HSE12s run on CaZn5S4Te2 (P3m1) finished: computed band gap = 1.05 eV
DSH run on ordered ZnS0.6Te0.4 (C2), +3% [010] uniaxial strain, lateral dimensions fixed finished: computed band gap = 2.70 eV
LDA (VWN) run on Ca2Al3 (Immm) finished: computed band gap = 0.00 eV
GW (G0W0 from HSE06) run on Li2TiTeO6 (R3) finished: computed band gap = 5.63 eV; vs measured: Li2TiTeO6 (Pnn2): band gap 3.67 eV
DFT-PBEsol run on PbCu2O2 (I41/amd) finished: computed band gap = 0.65 eV; vs measured: PbCu2O2 (C2/c): band gap 1.7 eV (powder, optical measurement)
HISS run on NbW3 (Immm), under 2 GPa finished: computed band gap = 0.00 eV
HSEsol run on Ta2PtPd (Cmmm), +1.5% biaxial strain in the (001) plane finished: computed band gap = 0.00 eV
HSE12 run on RuSbAs (Pmn21), at the lattice parameters of NiSbAs finished: computed band gap = 0.00 eV
HSE12s run on gallium antimonide (R-3m), uniaxially strained by +2% along [0001] finished: computed band gap = 0.36 eV; vs measured: unstrained GaSb (zinc-blende, F-43m): band gap 0.68 eV (direct)
optB88-vdW run on ruthenium monoboride (I41md) finished: computed band gap = 0.00 eV
DFT-PBEsol run on Cd2HgZn3S6 (P3m1), -2% (10-10) biaxial strain finished: computed band gap = 0.82 eV
WC run on ordered Mg0.5Zn0.5S0.25Te0.75 (Pm) finished: computed band gap = 0.53 eV
DFT-HSE06 run on BeCdSi2As4 (I-4) finished: computed band gap = 1.80 eV
HISS run on Ti4C2SnP (P-6m2) finished: computed band gap = 0.00 eV
HISS run on MgLu3O (Pm-3m), +3% biaxial strain in the (111) plane finished: computed band gap = 0.00 eV
DFT-HSE06 run on LuO2 (Immm) finished: computed band gap = 5.10 eV